According to MS1, YInGe₂O₇ (C2, monoclinic) has a mean atomic volume of 13.5 A^3/atom.
At the r²SCAN level, CdO (I4/m) shows a mean atomic volume of 19.3 A^3/atom. As measured, CdO (Fm-3m) has a volume of 12.95 Å³/atom (diffraction).
According to MACE-MPA-0 (machine-learned potential), BaTa2O6 (Pbam) has a mean atomic volume of 14.3 A^3/atom.
At the GGA-PBEsol level, In₄GaSb₅ (Imm2, orthorhombic) shows a mean atomic volume of 33.4 A^3/atom.
According to GGA-PBEsol, Cs₂Au₆Se₃S (Cm, monoclinic) has a mean atomic volume of 29.4 A^3/atom.
According to DFT-LDA, Ba₂SrAs₂ (P3̄m1, trigonal) ((0001) plane strained biaxially by +0.75%) has a mean atomic volume of 34.2 A^3/atom.
According to GGA-PBEsol, antifluorite K₂Te has a mean atomic volume of 44.3 A^3/atom. In the lab, K2Te (Fm-3m) shows a volume of 45.15 Å³/atom (diffraction).
According to HSE12s, InBSb2 (P-4m2) has a mean atomic volume of 25.5 A^3/atom.